DFT results

Pb4ZnS5 (lead zinc sulfide) [I4] | HSE06 | computed smallest direct gap: 1.815 eV
TiNbC2 (titanium niobium carbide) [R3m] | LDA | computed band gap: 0.00 eV
HfMoGe (hafnium molybdenum germanide) [Pnma], (010) in-plane biaxial strain of -0.5% | SevenNet-0 (machine-learned potential) (remark: without LO-TO splitting) | top optical phonon: 239 cm⁻¹
CuAlS2 (copper aluminium disulphide) [C2] | PET-OMAD-S (machine-learned potential) | bulk modulus: 31 GPa [measured: CuAlS2 (I-42d): bulk modulus 99 GPa (300 K, X-ray diffraction under pressure)]
Zn2LaS3 (zinc lanthanum sulfide) [P-3m1] | PBEsol (remark: without LO-TO splitting) | top optical phonon: 295 cm⁻¹
Cu2As (copper arsenide) [P4/nmm] | r2SCAN+rVV10 | volume: 13.8 Å³ per atom [measured: volume 14.21 Å³/atom (diffraction)]
Ga2NP [P-4m2] | PBEsol | energy of formation: -0.32 eV per atom
KAlSbH [R3m], -2% biaxial strain in the (0001) plane | r²SCAN | strain normal to the (0001) plane: 0.866 %
Cd3HgS3Te [P3m1] | LDA (remark: doubtful: it includes the strain energy of another functional's geometry) | energy of formation: -0.43 eV per atom
ZrTi3S8 [R-3m] | SevenNet-0 (machine-learned potential) | elastic Debye temperature: 317.7 K
hcp aluminium, [1-100], [0001] shear strain component = +1.2% | HSE06 | computed band gap: 0.00 eV [measured: unstrained Al (Fm-3m): band gap 0 eV (a metal, no gap)]
YInO3 [Pnma], +2.25% shear strain between [001] and [010] | r²SCAN | lowest optical phonon at the zone centre (negative if imaginary): 50.27 cm⁻¹ | mean electronic relative permittivity: 4.223 | long-wavelength refractive index (mean over directions): 2.055
intermetallic ScY3Ag2 [P4/mmm], keeping the LaY3Ag2 lattice | r²SCAN | mean distance to the nearest neighbour: 3.264 Å | mean distance from the Sc site to its 12 nearest neighbours: 3.608 Å
intermetallic Li2PdIn [F-43m] | LDA | density of states within about 0.2 eV of the Fermi level: 0.358 states/eV per atom | mean Fermi velocity: 9.058 10⁵ m/s
A15 Cr3Ge, (111) in-plane biaxial strain of -1.5% | CHGNet 0.3.0 (machine-learned potential) | lowest optical phonon at the zone centre (negative if imaginary): 83.04 cm⁻¹
intermetallic NbRh2Al [Fm-3m] | r2SCAN+rVV10 | density of states within about 0.2 eV of the Fermi level: 1.211 states/eV per atom | mean Fermi velocity: 2.198 10⁵ m/s
Ba2TiTaO6 (barium titanium tantalum oxide) [Fm-3m] | LDA | energy of formation: -3.51 eV per atom
LiNaAlGaS4 [I-4] | HSE06 | energy of formation: -1.24 eV per atom
ordered GeS0.5Te0.5 [R3m], P = 6 GPa | rVV10 | volume: 22.5 Å³ per atom
intermetallic WMoIrPt [Pmmm] | PBEsol | volume: 14.8 Å³ per atom
Ca2MgS3 (calcium magnesium sulfide) [P-3m1] | vdW-DF3-opt2 | bulk modulus: 66 GPa
intermetallic HgZnPb2Bi4 [I-4] | LDA | energy of formation: 0.16 eV per atom
BeHg3Te4 (beryllium mercury telluride) [I-42m] | PBEsol | bulk modulus: 46 GPa
CuS2 (copper disulphide) [Pnnm] | AM05 | computed band gap: 0.00 eV [measured: CuS2 (pyrite, Pa-3): band gap 0 eV (a metal, no gap)]